* MgSe4TeZn4 [Imm2]: PBEsol transverse speed of sound in a polycrystal 2.183 km/s, elastic Debye temperature 251.7 K
* Co5Ni [P4/mmm]: PBEsol transverse speed of sound in a polycrystal 3.575 km/s, elastic Debye temperature 543.4 K
* CdHg2STe3Zn [Pm]: MACE-MPA-0 (machine-learned potential) transverse speed of sound in a polycrystal 1.510 km/s, elastic Debye temperature 158.0 K
* Rh3RuSn8 [P422]: PBEsol transverse speed of sound in a polycrystal 2.525 km/s, elastic Debye temperature 312.7 K
* As3Cd3S2Sc3Se [Cm]: SevenNet-l3i5 (machine-learned potential) transverse speed of sound in a polycrystal 1.536 km/s, elastic Debye temperature 169.8 K
* Hf6MoPd3W2 [Cmmm]: SevenNet-l3i5 (machine-learned potential) transverse speed of sound in a polycrystal 1.412 km/s, elastic Debye temperature 180.8 K
* Ga5P4Sb [Cm]: GFN1-xTB (tight binding) transverse speed of sound in a polycrystal 2.893 km/s, elastic Debye temperature 334.5 K
* BeCd2Te5Zn2 [Imm2]: PBEsol transverse speed of sound in a polycrystal 1.897 km/s, elastic Debye temperature 205.6 K
* CdCu2SSeSiTe2 [Cm]: PBEsol transverse speed of sound in a polycrystal 2.077 km/s, elastic Debye temperature 241.9 K
* Cu3Nb2Ni3Ru3Ta [P-1]: SevenNet-0 (machine-learned potential) (remark: doubtful: it relaxed to a cell whose proportions differ from the given one's by over 8%) transverse speed of sound in a polycrystal 1.590 km/s, elastic Debye temperature 224.1 K
* CsLiSnS2 [C2/m]: PBEsol transverse speed of sound in a polycrystal 1.437 km/s, elastic Debye temperature 157.3 K
* Al8Cu3Ir [P422]: LDA transverse speed of sound in a polycrystal 2.860 km/s, elastic Debye temperature 392.4 K
* La2NiCu [Amm2]: HSE06 transverse speed of sound in a polycrystal 1.205 km/s, elastic Debye temperature 139.7 K
* Ag2MgSe4Si [Pmn2_1]: HSE06 transverse speed of sound in a polycrystal 1.799 km/s, elastic Debye temperature 205.1 K
* Ba2LiAgP2 [C2/m]: MACE-MPA-0 (machine-learned potential) transverse speed of sound in a polycrystal 2.413 km/s, elastic Debye temperature 269.5 K
* TaNb [Cmmm]: PBEsol transverse speed of sound in a polycrystal 2.032 km/s, elastic Debye temperature 262.3 K; vs experiment: TaNb (alloy, Im-3m): Debye temperature = 260 K (calorimetric, low-temperature specific heat)
* Mg2S3TeZn2 [Amm2]: HSE06 transverse speed of sound in a polycrystal 2.572 km/s, elastic Debye temperature 299.0 K
* Bi4K3Mg4Rb [I4mm]: PBEsol transverse speed of sound in a polycrystal 1.667 km/s, elastic Debye temperature 170.6 K
* AgAlGeSSe3 [P1]: MACE-MPA-0 (machine-learned potential) transverse speed of sound in a polycrystal 1.837 km/s, elastic Debye temperature 207.6 K
* Zn2Sn2Bi2PAs [P1]: r2SCAN transverse speed of sound in a polycrystal 2.072 km/s, elastic Debye temperature 224.1 K
* TiNb3Cu2Al6 [R3m]: PET-OMat-S (machine-learned potential) transverse speed of sound in a polycrystal 4.249 km/s, elastic Debye temperature 562.7 K
* ScMoN3 [Cmcm]: PBEsol transverse speed of sound in a polycrystal 3.642 km/s, elastic Debye temperature 532.6 K
* As3Ba4K4P [P-43m]: PBEsol transverse speed of sound in a polycrystal 1.812 km/s, elastic Debye temperature 180.0 K
* Bi2Cd2GeP2Si [C2]: PET-OMat-S (machine-learned potential) transverse speed of sound in a polycrystal 1.734 km/s, elastic Debye temperature 189.7 K
* Al6Fe2Ti3Zr [R3m]: EAM (force field) (remark: doubtful: it relaxed to a cell whose proportions differ from the given one's by over 8%) transverse speed of sound in a polycrystal 2.937 km/s, elastic Debye temperature 388.2 K
* BiLiSr [P6_3/mmc]: PBEsol transverse speed of sound in a polycrystal 2.122 km/s, elastic Debye temperature 227.6 K
* AgLiO6Ta2 [R3]: MACE-MPA-0 (machine-learned potential) transverse speed of sound in a polycrystal 2.849 km/s, elastic Debye temperature 412.6 K
* Co6PbSn2Zn3 [Immm]: MACE-MPA-0 (machine-learned potential) transverse speed of sound in a polycrystal 2.288 km/s, elastic Debye temperature 319.3 K
* Cs4Mg2SiSn [Amm2]: PBEsol transverse speed of sound in a polycrystal 1.237 km/s, elastic Debye temperature 117.7 K
* C2N3Nb6O [Cm]: MACE-MPA-0 (machine-learned potential) (remark: doubtful: it relaxed to a cell whose proportions differ from the given one's by over 8%) transverse speed of sound in a polycrystal 3.098 km/s, elastic Debye temperature 457.0 K
* Ca2CdC3N6 [C2/m]: r2SCAN transverse speed of sound in a polycrystal 2.526 km/s, elastic Debye temperature 351.9 K
* HfO8Zr3 [I-42m]: r2SCAN transverse speed of sound in a polycrystal 3.119 km/s, elastic Debye temperature 465.7 K